Calculated properties

[GGA-PBEsol] IrCu5 (R-3m), at 6 GPa: change in volume = -3.360 %
[AM05] Ga3AlPAs3 (Cm, #8): volume = 22 Å³/atom
[r2SCAN meta-GGA] K4Pd3CoF12 (P-1, #2): theoretical gap between filled and empty bands at the mesh's k-points, which can be wider than the band gap (0 if under 0.1 eV) = 0.00 eV
[GGA-PBE] ordered Mo5Ge1.5Si1.5 (Fmm2, #42): theoretical band gap = 0.0 eV
[rev-vdW-DF2] Fe3SSe2 (P4/nmm, #129), (001) plane strained biaxially by +1.6%: density of states within about 0.4 eV of the Fermi level = 0.698 states/eV per atom, largest spin moment on one atom = 0.005 μB, energy relative to the unstrained cell = 4.635 meV/atom, mean in-plane stress, positive in tension = 2.743 GPa
[SevenNet-0 (machine-learned potential)] TaCo6Ge6 (P6/mmm): shear modulus (Hill average) = 41.66 GPa, Young's modulus (Hill average) = 116.1 GPa, elastic constant C11 = 224.4 GPa, elastic constant C12 = 133.3 GPa, elastic constant C13 = 145.5 GPa, elastic constant C33 = 396.2 GPa
[AM05] pyrite-type ruthenium disulfide (Pa-3, #205): volume = 15 Å³/atom [experiment: volume 14.72 Å³/atom (diffraction)]
[GGA-PBEsol] LaIrGe3 (I4mm, #107): formation energy = -0.8 eV/atom
[r2SCAN meta-GGA] ordered W0.5Mo0.5N (P3m1, #156), (0001) biaxial strain, ε_∥ = +3%, ε_⊥ = 0: mean distance to the nearest neighbour = 2.193 Å, shortest distance from N to its first shell of neighbours = 2.154 Å, longest distance from N to its first shell of neighbours = 2.308 Å
[GGA-PBEsol] Au2O3I (R-3m, #166): density = 9.291 g/cm³, mean distance to the nearest neighbour = 2.201 Å, lattice constant a = 6.719 Å, lattice constant c = 15.60 Å, mean distance from the I site to its 6 nearest neighbours = 3.021 Å
[GGA-PBE] Hf3TiNb2N6 (C2/m, #12), uniaxial [001] strain of +1.5%: density of states within about 0.4 eV of the Fermi level = 0.371 states/eV per atom, energy relative to the unstrained cell = 2.591 meV/atom, uniaxial stress, positive in tension = 5.044 GPa
[TPSS] WMo2S6, sheet, +3.6% biaxial strain in its plane: hole mass (harmonic mean over directions) = 1.817 m_e
[GGA-PBEsol] CuGa2SiN4 (P-6m2, #187), (0001) plane strained biaxially by +2.25%: strain normal to the (0001) plane = -1.582 %
[GGA-PBE] bcc sodium: elastic constant C44 = 6.22 GPa, Poisson's ratio (Hill average) = 0.342 [experiment: C44 4.34 GPa (bcc, single crystal, 299 K, adiabatic), Poisson's ratio 0.34]
[r2SCAN meta-GGA] Ba3LuCrO6 (R-3c): largest spin moment on one atom = 2.840 μB
[GGA-PBE] ordered Zr0.25Ti0.75O2 (Cmmm, #65): lattice constant a = 6.629 Å, lattice constant b = 6.688 Å, lattice constant c = 6.101 Å, density = 4.455 g/cm³, mean distance to the nearest neighbour = 1.978 Å, shortest distance from Zr to its first shell of neighbours = 2.090 Å
[GGA-PBE] zinc metagermanate (ZnGeO3) (Cm, #8): formation energy = -1.4 eV/atom
[GGA-PBEsol] rock-salt germanium monosulfide (Fm-3m, #225), at p = 2 GPa: lattice constant a = 5.284 Å, density = 4.713 g/cm³, mean distance to the nearest neighbour = 2.642 Å, shortest distance from Ge to another atom = 2.642 Å [experiment: GeS (amorphous) at ambient pressure: density 3.31 g/cm³ (freshly precipitated powder)]
[PET-OMat-S (machine-learned potential)] aluminum antimonide (AlSb) (Cmcm, #63), uniaxial [010] strain of -3%: lowest optical phonon at the zone centre (negative if imaginary) = 47.41 cm⁻¹
[GGA-PBE] CrVO4-type PVO4, uniaxial [100] strain of -3.6% (remark: not the ground state): volume = 11 Å³/atom [experiment: unstrained PVO4 (Cmcm): volume 10.65 Å³/atom (diffraction)]
[LAK] CdCu2O3 (I-4m2, #119) (remark: doubtful: it includes the strain energy of another functional's geometry): formation energy = -1.0 eV/atom
[r2SCAN meta-GGA] CuZr (Pm-3m, #221): density of states within about 0.2 eV of the Fermi level = 1.341 states/eV per atom, mean Fermi velocity = 3.052 10⁵ m/s, largest spin moment on one atom = 0.000 μB
[GGA-PBE] ordered In0.5Ga0.5N (Cm, #8): hole mass (harmonic mean over directions) = 0.139 m_e
[DFT-LDA] TaNbTiN3 (P-62m, #189): density of states within about 0.4 eV of the Fermi level = 0.259 states/eV per atom